r²SCAN predicts that Zr2WRe3 (space group #194) has a formation energy of -0.34 eV/atom. r²SCAN gives Ta4CN (space group P-3m1) a formation energy of -0.81 eV/atom. r2SCAN+U predicts that CuTaO3 (space group #12) has a formation energy of -2.38 eV/atom. r²SCAN gives MgZr3N (space group Pm-3m) a formation energy of -0.80 eV/atom. r²SCAN predicts that Ta2N3F (space group #12) has a formation energy of -1.66 eV/atom. r²SCAN gives Ca2SnS4 (space group Pnma) a formation energy of -1.62 eV/atom. r²SCAN gives Ti5Si3 (space group P63/mcm) a formation energy of -0.80 eV/atom. In experiments on Ti5Si3 (P63/mcm), the formation enthalpy is -579 kJ/mol, or -0.75 eV/atom (hexagonal). GGA-PBEsol predicts that HfNi2Si2 (space group #139) has a formation energy of -0.83 eV/atom. r²SCAN gives TaV8Zn3Ga2C4 (space group #187) a formation energy of -0.43 eV/atom. revTPSS predicts that D023 HfAl3 (space group I4/mmm) has a formation energy of -0.42 eV/atom. In experiments on it, the formation enthalpy is -148 kJ/mol (give or take 0.021, at 300 K, by direct drop calorimetry). r²SCAN gives Bi3Re2O9 (space group #12) a formation energy of -1.34 eV/atom. r²SCAN predicts that TlCuTiTe3 (space group #11) has a formation energy of -0.56 eV/atom. r²SCAN predicts that Zn8TeSe2S5 (space group #1) has a formation energy of -0.87 eV/atom. r2SCAN+rVV10 gives CuZr5Te4 (space group #187) a formation energy of -0.76 eV/atom. r²SCAN predicts that Sc6Zn2N (space group #148) has a formation energy of -0.67 eV/atom. r²SCAN gives IrAl3 (space group #194) a formation energy of -0.74 eV/atom. r²SCAN gives Ti2WIn (space group #123) a formation energy of -0.22 eV/atom. GGA-PBEsol gives LaRuSiO (space group #129) a formation energy of -1.82 eV/atom. r²SCAN gives SrSc6Bi3 (space group #99) a formation energy of -0.48 eV/atom. r²SCAN predicts that KBeAs (space group C2/m) has a formation energy of -0.56 eV/atom. r²SCAN predicts that HfNF (space group #14) has a formation energy of -2.87 eV/atom. r²SCAN gives Ca2Pt5Be4 (space group Fmmm) a formation energy of -0.87 eV/atom. r²SCAN predicts that Hf2ZrO3 (space group #189) has a formation energy of -2.84 eV/atom. r²SCAN gives Ca3ZnZr2Ti2O12 (space group #86) a formation energy of -3.29 eV/atom. r²SCAN predicts that BaAcFe2O5 (space group #123) has a formation energy of -2.51 eV/atom. r²SCAN predicts that LiHf3Re2 (space group Fd-3m) has a formation energy of -0.04 eV/atom. r2SCAN+rVV10 gives Sr5Cd3Sb3F7 (space group P4/nmm) a formation energy of -2.73 eV/atom. r²SCAN predicts that Mn3Fe2CoNi3 (space group #65) has a formation energy of -0.23 eV/atom. r²SCAN predicts that Ho3Pt2Al7 (space group #166) has a formation energy of -0.84 eV/atom. r²SCAN predicts that Rb3LuNb2O8 (space group P-3m1) has a formation energy of -2.83 eV/atom. r²SCAN gives T2-Ta5SiB2 (space group #140) a formation energy of -0.74 eV/atom. r²SCAN predicts that Hf2IrZn (space group #225) has a formation energy of -0.57 eV/atom.